We ran HSE06 on ThSeF2 in Pmmn, no. 59 and found that its computed direct gap E_g,dir is 3.351 eV.

When unstrained ZnS (phase not stated) is measured, the thermal conductivity is 0.26 W/(cm K) (300 K) and the thermal conductivity is 0.27 W/(cm K), or 27 W/(m K) (300 K, pulse method). When unstrained ZnS (wurtzite, P63mc) is measured, the thermal conductivity is 27 W/(m K) (in the basal plane). When 15R-ZnS in R3m (+3% biaxial strain in the (0001) plane) is calculated with PBEsol (remark: doubtful: a label or description may not fit the structure that was computed), the lattice thermal conductivity (κ_xx + κ_yy + κ_zz)/3 at room temperature is 23.96 W/m-K, the κ_lat ⊥ c at room temperature is 24.67 W/m-K, the c-axis κ_lat at room temperature is 22.53 W/m-K and the isotropic average of the lattice thermal conductivity tensor at room temperature in the absence of isotopic disorder is 25.54 W/m-K.

We ran WC on VNi3 in I4/mmm, no. 139 (at the lattice parameters of TaNi3) (remark: doubtful: the average over energy may be far from the value at the Fermi level itself, and can even change the other way) and found that its electronic DOS in a window of about ±0.2 eV centered on the Fermi energy is 0.773 states/eV per atom.

We ran r²SCAN+SOC on KCuC2 in P4/mmm, no. 123 and found that its hole effective mass m_h* harmonically averaged over directions is 1.018 mₑ.

When Ca2TlIO6 in R3, no. 146 is calculated with BLYP, the computed direct gap E_g,dir is 2.659 eV.

As measured, unstrained MgTiO3 (geikielite, R-3) has a band gap of 3.7 eV. When magnesium titanate in C2/m, no. 12 (at the lattice parameters of MgSiO3) is calculated with HSE06, the computed E_gap is 5.42 eV.

In experiments on Cu2Sb (P4/nmm), the formation enthalpy is -11.7 kJ/mol, or -0.0404 eV/atom (298 K). When dicopper antimonide in Fm-3m, no. 225 is calculated with HSE06, the E_form is 0.06 eV atom⁻¹.

When Mg2AlB6 in R-3m is calculated with r2SCAN, the calculated density is 2.867 g cm⁻³, the mean NN distance is 1.978 Å, the unit-cell edge length a is 5.282 Å, the length of lattice vector c is 10.10 Å, the avg. distance from Al to its 12 NNs is 2.434 Å and the avg. distance from Mg to its 12 NNs is 2.437 Å.

We ran PBEsol on NaLiMgS2 in P3m1, no. 156 and found that its V/N is 19.2 Å³/atom.

We ran LDA on ScPd2Zn2 in P-3m1, no. 164 and found that its electronic DOS in a window of about ±0.2 eV centered on the Fermi energy is 0.495 states/eV per atom.

We ran MACE-MPA-0 (machine-learned potential) on CaSn2Se3 in P-3m1, no. 164 and found that its C44 is 33.64 GPa, its Voigt-Reuss-Hill Poisson ratio ν_VRH is 0.293, its polycrystalline P-wave velocity is 3.901 km s⁻¹, its aggregate shear-wave velocity V_S is 2.111 km s⁻¹ and its Θ_D (elastic) is 231.4 K.

When Pb2GeSi in P3m1, no. 156 is calculated with OFR2, the electronic DOS in a window of about ±0.2 eV centered on the Fermi energy is 0.401 states/eV per atom.

We ran r2SCAN on AgCuZn2 in I4/mmm and found that its (ρλ)_ab is 7.685 10⁻¹⁶ Ω m² and its ρ_0λ along c is 7.531 10⁻¹⁶ Ω m².

We ran optPBE-vdW on InAl3GaPAs4 in Cm, no. 8 (remark: doubtful: it includes the strain energy of another functional's geometry) and found that its energy relative to the composition-weighted average of InAl4PAs4 and InGa4PAs4 in their Cm forms is -1.157 meV/atom.

When Sn3S2Se4 in P3m1 is calculated with r²SCAN+D3(BJ), the E_form is -0.48 eV atom⁻¹.

We ran r²SCAN+D3(BJ) on Ba4Te3O in Pm-3m, no. 221 and found that its electron band mass is 0.39 mₑ.

We ran r2SCAN on ZrHgSe2 in R-3m, no. 166 and found that its lowest zone-center optical phonon frequency (negative if imaginary) is 19.27 cm-1.

We ran HSE12 on AgTeO in P1, no. 1 ((001) plane strained biaxially by -1%) and found that its computed E_gap is 1.47 eV.

When SbNTe in P2_1/c, no. 14 is calculated with LDA (remark: doubtful: it includes the strain energy of another functional's geometry), the E_form is 0.10 eV atom⁻¹.

When SeOF2 in Pca21 (at 2 GPa) is calculated with GW (G₀W₀@r²SCAN), the computed E_gap is 6.46 eV.

We ran HSE06 on In2PSb in I-42d, no. 122 and found that its hole effective mass m_h* harmonically averaged over directions is 0.111 mₑ.

When Sr2Au2Sn in C2/m, no. 12 is calculated with PBEsol, the V/N is 26.5 Å³/atom.

We ran r2SCAN on Pt3AuAl8 in Pm-3m, no. 221 and found that its V/N is 17.4 Å³/atom.

When Na5H4F in R-3m, no. 166 is calculated with PBEsol, the V/N is 13.4 Å³/atom.

We ran rev-vdW-DF2 on ScFeCo2C in P4/mmm, no. 123 and found that its electronic DOS in a window of about ±0.4 eV centered on the Fermi energy is 0.672 states/eV per atom, its spin polarization around the Fermi energy is -23.81 % and its largest single-site spin moment (m_max) is 0.524 μ_B.

When magnesium cyanamide in P6_3/mmc, no. 194 is calculated with AM05, the computed direct gap E_g,dir is 3.794 eV.

We ran HSE06 on CaZnP in C2/m, no. 12 (+1% axial strain in the [010] direction) and found that its computed direct gap E_g,dir is 1.266 eV, its strain energy per atom is 0.532 meV/atom and its tension-positive uniaxial stress is 0.789 GPa.

We ran rMS-RPBEl on TaNbPt2S6Se2 in Cm, no. 8 (under biaxial strain of -4.5% in the (001) plane, other dimensions fixed) and found that its electronic DOS in a window of about ±0.4 eV centered on the Fermi energy is 0.346 states/eV per atom.

We ran AM05 on Sn3Si11 in R3m, no. 160 (remark: doubtful: it includes the strain energy of another functional's geometry) and found that its E_form is 0.13 eV atom⁻¹.

As measured, unstrained Ce2N2Se (P-3m1) has c = 7.048 Å (single crystal, single-crystal X-ray diffraction). When Ce2N2Se in P-3m1, no. 164 ((0001) plane strained biaxially by -1%) is calculated with HSE06, the unit-cell edge length a is 3.861 Å, the length of lattice vector c is 6.969 Å, the calculated density is 7.145 g cm⁻³, the mean NN distance is 2.425 Å, the d_min(N–first shell) is 2.270 Å and the distance from N to its farthest first-shell neighbor is 2.294 Å.

When Pd4Ag3Au in R-3m is calculated with RPA@r²SCAN, the energy relative to the composition-weighted average of PdAg and PdAu in their R-3m forms is -5.769 meV/atom.

We ran HISS+SOC on HgSnAsSb in R3m, no. 160 and found that its computed E_gap is 0.00 eV.